DFT results

With r2SCAN, we obtain for cubic VSrO3 (Pm-3m) a volume of 11.2 Å³ per atom. Experiment gives it a volume of 11.33 Å³/atom (diffraction).

With OFR2, we obtain for AlFeMnW (F-43m) a volume of 12.2 Å³ per atom.

Calculations on AlCu5 (P2/m) with EAM (force field) yield a volume of 12.6 Å³ per atom.

Calculations on Ti2LaKO6 (Fm-3m) with PBEsol+U yield a volume of 12.0 Å³ per atom.

With r2SCAN+SOC, we obtain for α-tungsten carbide (+1.2% uniaxial strain along [1-100]) a volume of 10.5 Å³ per atom. Experiment gives unstrained WC (P-6m2) a volume of 10.38 Å³/atom (300 K, diffraction).

Calculations on Lu6TeO12 (R-3) with r2SCAN yield a volume of 12.9 Å³ per atom.

Calculations on CuFeTi2 (P4/mmm) with PBEsol yield a volume of 13.2 Å³ per atom.

Calculations on HfOCl2 (R3m) (at 0.5 GPa) with vdW-DF3-opt2 yield a volume of 18.1 Å³ per atom.

Calculations on GaAu2Ge2 (Cmc21) with PBEsol yield a volume of 20.4 Å³ per atom.

Calculations on orthorhombic perovskite potassium niobium oxide with r2SCAN-L yield a volume of 13.0 Å³ per atom. As measured, it has a volume of 12.94 Å³/atom (diffraction).

With r2SCAN, we obtain for In2Se (indium(I) selenide) (Fmm2) (at 6 GPa) a volume of 22.4 Å³ per atom.

With PBEsol, we obtain for MnGe2 (I4/mcm) a volume of 14.1 Å³ per atom.

Calculations on Sn8Co4Mg4CaSr2Ba (I4/mmm) with MACE-MPA-0 (machine-learned potential) yield a volume of 24.8 Å³ per atom.

Calculations on ZnAgLaSr (Cm) with r2SCAN yield a volume of 29.5 Å³ per atom.

Calculations on Cu2B2S3Se (P1) with PET-OMAD-S (machine-learned potential) yield a volume of 14.4 Å³ per atom.

With r2SCAN, we obtain for TaTiBa2O6 (Fm-3m) (at 1.5 GPa) a volume of 13.2 Å³ per atom.

Calculations on MoTaO5 (P4/nmm) with mBEEF yield a volume of 13.9 Å³ per atom.

Calculations on Nb2NiAl3 (P63/mmc) with MACE-MPA-0 (machine-learned potential) yield a volume of 15.1 Å³ per atom.

Calculations on SnPb3Se2Te2 (P4/mmm) (-0.75% uniaxial strain along [110]) with PBEsol yield a volume of 30.2 Å³ per atom.

Calculations on VTi5 (Amm2) with r2SCAN yield a volume of 16.6 Å³ per atom.

With HSE06, we obtain for Ni2MoW5 (P-4m2) a volume of 14.4 Å³ per atom.

Calculations on Al10MgO16 (R3m) (+0.8% uniaxial strain along [1-100]) with PBEsol yield a volume of 9.4 Å³ per atom.

Calculations on Zn2Co3Nb2 (R-3m) (no spin) with PBEsol yield a volume of 13.6 Å³ per atom.

With PET-OMAD-S (machine-learned potential), we obtain for Mg3Zr2TaZn3Sn3 (P-1) (P-1 order with 67% unlike pairs) a volume of 18.6 Å³ per atom.

With PBEsol, we obtain for Ga4Zn5Li (R-3m) (remark: doubtful: it relaxed to a cell whose proportions differ from the given one's by over 8%) a volume of 15.6 Å³ per atom.

With PET-OMat-S (machine-learned potential), we obtain for Pt4Ru4Mo4W3Ta (Immm) (-3% biaxial strain in the (001) plane) a volume of 14.7 Å³ per atom.

Calculations on C10H12N2O8S2 (P-1) with r2SCAN+D3(BJ) yield a volume of 10.1 Å³ per atom. Experimentally, it has a volume of 10.53 Å³/atom (diffraction).

With PBEsol, we obtain for Y6CSb2S3 (C2/m) a volume of 23.2 Å³ per atom.

Calculations on HfSn2 (P6422) with r2SCAN yield a volume of 22.2 Å³ per atom.

With PET-OMat-S (machine-learned potential), we obtain for GaIn3As2Sb2 (Pmm2) (-1.5% biaxial strain in the (001) plane) a volume of 31.0 Å³ per atom.

With PBEsol, we obtain for Ag6Ni (I4/mmm) a volume of 15.7 Å³ per atom.

With r2SCAN, we obtain for Co2TiSi6 (P-3m1) (-3% biaxial strain in the (11-20) plane) a volume of 13.4 Å³ per atom.